First-principles data

NiCu4Al5 (Cm), (010) surface, 4.1 Å film | DFT (PBEsol) (remark: doubtful) | density of states within about 0.2 eV of the Fermi level 0.439 states/eV per atom
AuCuAl4 (I422) | EAM (force field) (remark: without LO-TO splitting) | highest zone-center phonon 260 cm⁻¹
KYS2(11-20) surface (R-3m), 6.1 Å thin film | r2SCAN+D3(BJ) | ionization energy 4.4 eV
PbSnSTe(11-20) surface (R3m), 8.8 Å thin film | PET-OMat-S (machine-learned potential) | surface energy 0.2 J/m²
NbVO5 (Cc), neutral v_{O} (site 1 of 5), 28-site supercell | DFT (PBE) (remark: doubtful) | net spin moment of the cell 1.999 μB | largest spin moment on one atom 0.888 μB
Cu2Sb-type MnAlGe(001) surface, 5.8 Å thin film | PW91 | magnetic moment 0.8 μB per atom
Na2Li2B2O5 (P1) | DFT (PBE) | energy of mixing from Na4B2O5 and Li4B2O5 in the C2/c structure 11.53 meV/atom
beta-Ge3N4(0001) surface (P6_3/m), 6.2 Å thin film | PBE+D3(BJ) | ionization energy 6.2 eV
Bi4O4Cl3Br (Amm2) | PBE+D3 | calculated band gap 2.5 eV
In3AlN4 (Pmmm) | DFT (PBE) | volume 12 Å³ per atom
Co2Pd2Ag5Sn3 (P3m1) | DFT (LDA) | density of states within about 0.4 eV of the Fermi level 0.607 states/eV per atom | spin polarisation near the Fermi level -42.82 % | largest spin moment on one atom 1.632 μB
RbCuTe (P4/nmm), Zn_{Cu}, +1% (001) epitaxial strain, dopant fraction 1/8 | DFT (PBEsol) (remark: doubtful: it includes the strain energy of another functional's geometry) | substitution energy 0.1 eV
Ta3In5 (Im-3m) | PW91 (remark: doubtful: it includes the strain energy of another functional's geometry) | energy of mixing from Ta and In in the Im-3m structure 474.4 meV/atom
Ga2CS (P3m1), Cd substituting for Ga (3-fold site), under +2% of biaxial strain in the (0001) plane (on the ordered crystal's own axes), 12.5% Cd | DFT (PBE) | lattice constant a 3.607 Å | lattice constant c 6.312 Å | mean distance from the doped site to its 3 nearest neighbours 2.261 Å | change in volume per atom 1.980 %
PbFCl-type LaOCl(100) surface, 4.1 Å thin film | HSE06@PBE | calculated smallest direct gap 7.127 eV
BaSi (Cmcm) | DFT (PBE) (remark: doubtful: it includes the strain energy of another functional's geometry) | formation energy -0.4 eV per atom; vs experimental value: formation enthalpy = -0.5193 eV/atom (powder, Knudsen effusion vapour pressures)